Calculated properties

TaMoN (P4/nmm) / isotropic Eliashberg theory in r²SCAN / r2SCAN superconducting transition temperature from isotropic Eliashberg theory: 0.5 K
beta-Mg3As2 (P-3m1) / r2SCAN meta-GGA / mass per unit volume: 3.49 g/cm3 / energy relative to competing phases: 31 meV atom⁻¹ / cohesive energy: 2.94 eV/atom [experiment: Mg3As2 (cubic, Ia-3): density = 3.148 g/cm³ (298 K)]
Ba2Sc2O5 (Ima2) / r²SCAN+rVV10 / G-modulus: 51 GPa / E: 133 GPa
(101)-oriented Fe2NiB surface (Pnma) / r2SCAN meta-GGA / surface formation energy: 2.43 J m-2
HoNiO3 perovskite (Pnma) / r2SCAN meta-GGA / volume: 10.4 Å³ per atom [experiment: volume = 10.60 Å³/atom (diffraction)]
LiGeCl3 (R3c) / r²SCAN+rVV10 / K_0: 14 GPa
(10-14)-oriented ThUC2 surface (R-3m) / r2SCAN meta-GGA / WF: 2.13 eV
(0001)-oriented Mn6Co6Ga3Ge surface (R-3m) / r2SCAN meta-GGA / surface formation energy: 1.83 J m-2
RuSn (P213) / r2SCAN meta-GGA / K_0: 169 GPa
Ca3Al2P4 (C2/c) / HSE06 hybrid DFT / calculated E_g^dir: 1.93 eV
orthorhombic Ca2Si / r2SCAN meta-GGA / volume: 27.5 Å³ per atom
LiSb3O4Cl2 (Amm2) / r2SCAN meta-GGA / calculated E_g: 2.37 eV